First-principles data

compound	space group	measured	method	E_form [eV per atom]
Cs₃SbS₃	No. 161	-	PBE	-0.99
CsHoF₄	No. 12	-	r2SCAN+rVV10	-4.02
EuPaO4	I41/amd	-	r2SCAN	-3.74
Mg4Ag5Cd	P4/mmm	-	r2SCAN	-0.19
BaSr₂Sb₄	No. 65	-	r2SCAN	-0.96
Ta₄V₈H₅	No. 187	-	r2SCAN	-0.16
La₂O₂Se (lanthanum oxyselenide)	No. 164	-	PBE	-3.09
BaIr2As2	I4/mmm	-	PBE	-0.64
TbMgZn	No. 189	-	PBE	-0.28
CsCN (caesium cyanide)	No. 160	CsCN (Pm-3m): formation enthalpy -121 kJ/mol (298.15 K)	r2SCAN	-0.38
NaNbOBr₄	No. 5	-	rev-vdW-DF2	-1.47
BaUO₄ (barium monouranate)	No. 88	BaUO4 (Pbcm): formation enthalpy -1994 kJ/mol, or -3.444 eV/atom (compiled experimental value)	r2SCAN	-3.20